## ThCu2Si2 (space group I4/mmm)
DFT (r2SCAN) results
total e–ph coupling constant: 0.30
partial λ of the lowest three phonon branches relative to λ_tot: 35 %
SC transition temperature (Tc): 0.00 K
superconducting critical temperature Tc (anisotropic calculation): 0.00 K
renormalized Sommerfeld coefficient γ0(1 + λep): 4.1 mJ/(K² mol of formula units)
density of states at the Fermi level for both spins: 0.27 per eV per atom

## Pr-Pt compound Pr7Pt3 (space group No. 186)
DFT (r2SCAN) results
total e–ph coupling constant: 0.64
partial λ of the lowest three phonon branches relative to λ_tot: 10 %
superconducting critical temperature Tc in the absence of 4f moments: 1.6 K
SC transition temperature including gap anisotropy in the absence of 4f moments: 1.5 K
critical temperature Tc from McMillan's formula with 4f magnetism ignored: 1.8 K
Allen–Dynes Tc neglecting 4f magnetic moments: 1.8 K

## barium bismuth antimonide Ba2BiSb2 (space group No. 71)
PBEsol+SOC results
total e–ph coupling constant: 0.83
partial λ of the lowest three phonon branches relative to λ_tot: 38 %
SC transition temperature (Tc): 3.2 K
superconducting critical temperature Tc (anisotropic calculation): 3.5 K
Tc (McMillan): 3.4 K
Tc^AD: 3.5 K

## MgPdBi (space group F-43m)
PBEsol+SOC results
total e–ph coupling constant: 0.31
partial λ of the lowest three phonon branches relative to λ_tot: 55 %
SC transition temperature (Tc): 0.00 K
superconducting critical temperature Tc (anisotropic calculation): 0.00 K
renormalized Sommerfeld coefficient γ0(1 + λep): 3.3 mJ/(K² mol of formula units)
density of states at the Fermi level for both spins: 0.36 per eV per atom

## B2 ScAl
DFT (r2SCAN) results
total e–ph coupling constant: 0.18
partial λ of the lowest three phonon branches relative to λ_tot: 76 %
SC transition temperature (Tc): 0.00 K
superconducting critical temperature Tc (anisotropic calculation): 0.00 K
renormalized Sommerfeld coefficient γ0(1 + λep): 2.0 mJ/(K² mol of formula units)
density of states at the Fermi level for both spins: 0.36 per eV per atom

## Sc-Ni-Al compound ScNiAl2 (space group No. 63)
DFT (r2SCAN) results
total e–ph coupling constant: 0.25
partial λ of the lowest three phonon branches relative to λ_tot: 23 %
SC transition temperature (Tc): 0.00 K
superconducting critical temperature Tc (anisotropic calculation): 0.00 K
renormalized Sommerfeld coefficient γ0(1 + λep): 4.7 mJ/(K² mol of formula units)
density of states at the Fermi level for both spins: 0.40 per eV per atom

## Pt2SnSi2 (space group P63/mmc)
DFT (r2SCAN) results
total e–ph coupling constant: 0.41
partial λ of the lowest three phonon branches relative to λ_tot: 27 %
SC transition temperature (Tc): 0.28 K
superconducting critical temperature Tc (anisotropic calculation): 0.41 K
Tc (McMillan): 0.35 K
Tc^AD: 0.35 K

## LaPd (space group Cmcm)
DFT (r2SCAN) results
total e–ph coupling constant: 0.46
partial λ of the lowest three phonon branches relative to λ_tot: 49 %
SC transition temperature (Tc): 0.38 K
superconducting critical temperature Tc (anisotropic calculation): 0.40 K
Tc (McMillan): 0.44 K
Tc^AD: 0.45 K

## Sr-Mg-Pt compound SrMg2Pt (space group No. 63)
DFT (r2SCAN) results
total e–ph coupling constant: 0.38
partial λ of the lowest three phonon branches relative to λ_tot: 31 %
SC transition temperature (Tc): 0.12 K
superconducting critical temperature Tc (anisotropic calculation): 0.21 K
Tc (McMillan): 0.15 K
Tc^AD: 0.16 K

## Li-Tl compound Li5Tl2 (space group No. 166)
DFT (r2SCAN) results
total e–ph coupling constant: 0.59
partial λ of the lowest three phonon branches relative to λ_tot: 39 %
SC transition temperature (Tc): 1.3 K
superconducting critical temperature Tc (anisotropic calculation): 1.4 K
Tc (McMillan): 1.7 K
Tc^AD: 1.8 K

## hafnium copper germanide HfCuGe2 (space group No. 129)
DFT (r2SCAN) results
total e–ph coupling constant: 0.44
partial λ of the lowest three phonon branches relative to λ_tot: 15 %
SC transition temperature (Tc): 0.62 K
superconducting critical temperature Tc (anisotropic calculation): 0.70 K
Tc (McMillan): 0.70 K
Tc^AD: 0.71 K
experimental value: superconducting temperature = 0.6 K

## calcium rhodium boride CaRh2B2 (space group No. 70)
DFT (r2SCAN) results
total e–ph coupling constant: 0.22
partial λ of the lowest three phonon branches relative to λ_tot: 20 %
SC transition temperature (Tc): 0.00 K
superconducting critical temperature Tc (anisotropic calculation): 0.00 K
renormalized Sommerfeld coefficient γ0(1 + λep): 2.2 mJ/(K² mol of formula units)
density of states at the Fermi level for both spins: 0.15 per eV per atom

## scandium thallium boride Sc3TlB (space group No. 221)
DFT (r2SCAN) results
total e–ph coupling constant: 0.60
partial λ of the lowest three phonon branches relative to λ_tot: 16 %
SC transition temperature (Tc): 3.0 K
superconducting critical temperature Tc (anisotropic calculation): 3.1 K
Tc (McMillan): 3.6 K
Tc^AD: 3.7 K

## Ti4CO (space group No. 109)
DFT (r2SCAN) results
total e–ph coupling constant: 0.26
partial λ of the lowest three phonon branches relative to λ_tot: 13 %
SC transition temperature (Tc): 0.00 K
superconducting critical temperature Tc (anisotropic calculation): 0.00 K
renormalized Sommerfeld coefficient γ0(1 + λep): 6.7 mJ/(K² mol of formula units)
density of states at the Fermi level for both spins: 0.38 per eV per atom

## Sc-Pd-Al compound Sc2PdAl8 (space group No. 123)
DFT (r2SCAN) results
total e–ph coupling constant: 0.25
partial λ of the lowest three phonon branches relative to λ_tot: 12 %
SC transition temperature (Tc): 0.00 K
superconducting critical temperature Tc (anisotropic calculation): 0.00 K
renormalized Sommerfeld coefficient γ0(1 + λep): 9.4 mJ/(K² mol of formula units)
density of states at the Fermi level for both spins: 0.29 per eV per atom

## Sr-Au-Al compound SrAu2Al2 (space group No. 129)
DFT (r2SCAN) results
total e–ph coupling constant: 0.51
partial λ of the lowest three phonon branches relative to λ_tot: 34 %
SC transition temperature (Tc): 0.69 K
superconducting critical temperature Tc (anisotropic calculation): 0.72 K
Tc (McMillan): 0.87 K
Tc^AD: 0.89 K

## scandium germanide ScGe2 (space group No. 63)
DFT (r2SCAN) results
total e–ph coupling constant: 0.50
partial λ of the lowest three phonon branches relative to λ_tot: 22 %
SC transition temperature (Tc): 1.2 K
superconducting critical temperature Tc (anisotropic calculation): 1.3 K
Tc (McMillan): 1.4 K
Tc^AD: 1.4 K
experimental value: superconducting temperature = 1.3 K

## zinc manganese telluride ZnMn2Te4 (space group No. 227)
DFT-PBEsol results
minority-spin electron-phonon coupling constant λ: 0.25
λtr (minority spin): 0.28

## titanium tantalum carbide Ti7TaC8 (space group No. 225)
DFT (r2SCAN) results
total e–ph coupling constant: 0.30
partial λ of the lowest three phonon branches relative to λ_tot: 11 %
SC transition temperature (Tc): 0.00 K
superconducting critical temperature Tc (anisotropic calculation): 0.00 K
renormalized Sommerfeld coefficient γ0(1 + λep): 8.1 mJ/(K² mol of formula units)
density of states at the Fermi level for both spins: 0.16 per eV per atom

## niobium nickel phosphide NbNiP2 (space group No. 62)
DFT (r2SCAN) results
total e–ph coupling constant: 0.28
partial λ of the lowest three phonon branches relative to λ_tot: 12 %
SC transition temperature (Tc): 0.00 K
superconducting critical temperature Tc (anisotropic calculation): 0.00 K
renormalized Sommerfeld coefficient γ0(1 + λep): 3.5 mJ/(K² mol of formula units)
density of states at the Fermi level for both spins: 0.29 per eV per atom

## samarium nickel silicide SmNiSi2 (space group No. 63)
DFT (r2SCAN) results
total e–ph coupling constant: 0.39
partial λ of the lowest three phonon branches relative to λ_tot: 18 %
superconducting critical temperature Tc in the absence of 4f moments: 0.29 K
SC transition temperature including gap anisotropy in the absence of 4f moments: 0.33 K
critical temperature Tc from McMillan's formula with 4f magnetism ignored: 0.34 K
Allen–Dynes Tc neglecting 4f magnetic moments: 0.35 K

## scandium copper silicide ScCu4Si2 (space group No. 136)
DFT (r2SCAN) results
total e–ph coupling constant: 0.34
partial λ of the lowest three phonon branches relative to λ_tot: 16 %
SC transition temperature (Tc): 0.00 K
superconducting critical temperature Tc (anisotropic calculation): 0.00 K
renormalized Sommerfeld coefficient γ0(1 + λep): 8.1 mJ/(K² mol of formula units)
density of states at the Fermi level for both spins: 0.37 per eV per atom

## PdSbSe (space group P213)
PBEsol+SOC results
total e–ph coupling constant: 0.37
partial λ of the lowest three phonon branches relative to λ_tot: 14 %
SC transition temperature (Tc): 0.11 K
superconducting critical temperature Tc (anisotropic calculation): 0.15 K
Tc (McMillan): 0.13 K
Tc^AD: 0.13 K
experimental value: PdSbSe (pyrite type, Pa-3): superconducting temperature = 1 K

## YPt2B2C (space group I4/mmm)
PBEsol+SOC results
total e–ph coupling constant: 1.28
partial λ of the lowest three phonon branches relative to λ_tot: 43 %
SC transition temperature (Tc): 18 K
superconducting critical temperature Tc (anisotropic calculation): 19 K
Tc (McMillan): 18 K
Tc^AD: 20 K
experimental value: superconducting temperature = 10 K (LuNi2B2C type)

## Sc2AsTe (space group No. 166)
PBEsol+SOC results
total e–ph coupling constant: 0.25
partial λ of the lowest three phonon branches relative to λ_tot: 26 %
SC transition temperature (Tc): 0.00 K
superconducting critical temperature Tc (anisotropic calculation): 0.00 K
renormalized Sommerfeld coefficient γ0(1 + λep): 5.4 mJ/(K² mol of formula units)
density of states at the Fermi level for both spins: 0.46 per eV per atom

## Y-Zn compound YZn12 (space group No. 139)
DFT (r2SCAN) results
total e–ph coupling constant: 0.28
partial λ of the lowest three phonon branches relative to λ_tot: 20 %
SC transition temperature (Tc): 0.00 K
superconducting critical temperature Tc (anisotropic calculation): 0.00 K
renormalized Sommerfeld coefficient γ0(1 + λep): 6.8 mJ/(K² mol of formula units)
density of states at the Fermi level for both spins: 0.17 per eV per atom

## D019 Fe3Ga (space group P63/mmc)
DFT-PBEsol results
minority-spin electron-phonon coupling constant λ: 0.48
λtr (minority spin): 0.48

## Ba-Ca-Ag compound BaCaAg4 (space group No. 191)
DFT (r2SCAN) results
total e–ph coupling constant: 0.22
partial λ of the lowest three phonon branches relative to λ_tot: 40 %
SC transition temperature (Tc): 0.00 K
superconducting critical temperature Tc (anisotropic calculation): 0.00 K
renormalized Sommerfeld coefficient γ0(1 + λep): 5.3 mJ/(K² mol of formula units)
density of states at the Fermi level for both spins: 0.31 per eV per atom

## Tb-Ga compound TbGa3 (space group No. 194)
DFT (r2SCAN) results
total e–ph coupling constant: 0.35
partial λ of the lowest three phonon branches relative to λ_tot: 20 %
superconducting critical temperature Tc in the absence of 4f moments: 0.00 K
SC transition temperature including gap anisotropy in the absence of 4f moments: 0.00 K
renormalized Sommerfeld coefficient γ0(1 + λep): 3.1 mJ/(K² mol of formula units)
density of states at the Fermi level for both spins: 0.24 per eV per atom

## Au2HfIn (space group Fm-3m)
DFT (r2SCAN) results
total e–ph coupling constant: 0.47
partial λ of the lowest three phonon branches relative to λ_tot: 55 %
SC transition temperature (Tc): 0.36 K
superconducting critical temperature Tc (anisotropic calculation): 0.36 K
Tc (McMillan): 0.41 K
Tc^AD: 0.42 K

## lanthanum nickel silicide LaNi4Si (space group No. 65)
DFT (r2SCAN) results
total e–ph coupling constant: 0.35
partial λ of the lowest three phonon branches relative to λ_tot: 24 %
SC transition temperature (Tc): 0.11 K
superconducting critical temperature Tc (anisotropic calculation): 0.15 K
Tc (McMillan): 0.13 K
Tc^AD: 0.13 K

## barium manganese rhenium oxide Ba2MnReO6 (space group No. 225)
DFT-PBEsol results
minority-spin electron-phonon coupling constant λ: 0.55
λtr (minority spin): 0.60